First-principles data

Ge1 In2 O7 Si1 (space group Cm) by AM05 → mean electron effective mass 0.30 m_e
B2 YAu (space group Pm-3m) by PBE → volume 23.4 Å³/atom; vs experiment: volume = 22.54 Å³/atom (diffraction)
Hg2ZnTe3 (space group Imm2), +0.75% biaxial strain in the (010) plane by Stillinger-Weber (force field) → energy relative to the unstrained cell 0.781 meV/atom, mean in-plane stress, positive in tension 0.523 GPa
Mo1 S4 Sn1 (space group P-6m2) by LDA (remark: without LO-TO splitting) → highest zone-center phonon frequency 428 cm-1